Calculated properties

1. InAsTe3 (P21/m): optB86b-vdW magnetization M 0.00 μB/atom
2. FeIn31Sn16Se16 (P2): r²SCAN+rVV10 magnetization M 0.00 μB/atom
3. Sr4TiN4 (P-1): r²SCAN V/N 18.4 A^3/atom
4. Pd6HfPr (P4/mmm): r²SCAN formation energy -0.84 eV per atom
5. SnGa2Mn5 (I4/mmm): r²SCAN formation energy -0.14 eV per atom
6. Nb2Ti3B6 (Cmmm): r²SCAN V/N 10.3 A^3/atom
7. In2Ba2O5 (Ima2): G0W0@r²SCAN calculated minimum direct gap minus fundamental gap from G0W0, excluding exciton binding 0.00 eV
8. MoBa3O6 (P2_1/c): r²SCAN formation energy -2.79 eV per atom
9. ZrTi3Sb2 (I4mm), (112) surface: r²SCAN γ_surf 1.35 J/m^2
10. Al2Au2La (P4/nmm), (112) surface: r²SCAN γ_surf 1.16 J/m^2
11. Au17Ba2 (R-3m): r²SCAN formation energy -0.31 eV per atom
12. ZrSr6O8 (Fm-3m): DD-r²SCANH with spin-orbit coupling calculated band-gap energy 6.65 eV
13. NaAlS2O8 (C2/m): r²SCAN+rVV10 formation energy -2.06 eV per atom
14. Ru2PrB (Pnma): r²SCAN modulus of rigidity 72 GPa, E-modulus 187 GPa
15. Al2SeS2 (I4_1md): an optimally tuned hybrid with spin-orbit coupling calculated band-gap energy 4.81 eV
16. Al2CuAgS4 (I-42m): HSE calculated direct band gap 2.62 eV, calculated fundamental gap including spin–orbit effects 2.60 eV
17. Sn2Hg3Ag4Se9 (P1): DD-RSH-CAM with spin-orbit coupling calculated DD-RSH-CAM direct–fundamental gap difference Eg,dir − Eg 0.00 eV
18. Al15GaCu16Se24S8 (P1): B3LYP magnetization M 0.00 μB/atom
19. CCTO (Ti4Cu3CaO12): GGA-PBEsol incompressibility 223 GPa [experiment: bulk modulus 212 GPa (powder, energy-dispersive X-ray diffraction to 46 GPa at room temperature)]
20. LaSrO (C2/m): r²SCAN+rVV10 (remark: the magnetic order is undecided) largest local moment 0.09 μ_B, net magnetization 0.00 T, absolute spin polarisation at the Fermi level 46 %
21. Ti2Er2O7 (Fd-3m): HSE (remark: 4f levels left out) calculated direct band gap 4.50 eV, calculated fundamental gap including spin–orbit effects 4.50 eV
22. Ga2MgSiN4 (I-42m): r²SCAN self-trapped hole level depth 0.70 eV, self-trapping energy EST of a hole 0.11 eV
23. InRu3V2 (P-3m1), (10-12) surface: r²SCAN γ_surf 2.00 J/m^2
24. cubic Yb2O3: r²SCAN crystallographic density Dx 9.29 g/cc, energy relative to the most stable decomposition products -167 meV atom⁻¹, E_coh 5.98 eV per atom [experiment: density 9.2 g/cm³ (cubic, 298 K)]
25. RuScGe2 (Pbam): r²SCAN crystallographic density Dx 7.41 g/cc, energy relative to the most stable decomposition products -42 meV atom⁻¹, E_coh 5.21 eV per atom, N(EF) 0.43 per eV per atom
26. ordered Cd0.8Zn0.2S (I-4): HSE magnetization M 0.00 μB/atom
27. Y6GaSe5 (C2/m): r²SCANh crystallographic density Dx 5.67 g/cc, energy relative to the most stable decomposition products -6 meV atom⁻¹
28. NiZr5Sb3 (P6_3/mcm): r²SCAN crystallographic density Dx 7.85 g/cc, energy relative to the most stable decomposition products -38 meV atom⁻¹, E_coh 5.31 eV per atom, N(EF) 0.68 per eV per atom
29. SnBaF4 (P4/nmm): r²SCAN+rVV10 V/N 16.8 A^3/atom
30. Cu8Mn (I4/mmm): r²SCAN formation energy 0.00 eV per atom
31. B2 FeV, (110) surface: r²SCAN ΔE_ads of undissociated N2 at the r²SCAN level -1.51 eV
32. In2CuPSe2 (I-4m2): r²SCAN+rVV10 elongation of the Wulff polyhedron 1, equilibrium crystal shape (ECS) flatness 1.79, Wulff area fraction of the main facet family 34 %, average surface energy γ_avg of the Wulff particle 0.58 J/m^2, formation energy E_f of 5 nm NPs -0.348 eV per atom, particle sphericity from the Wulff construction 0.865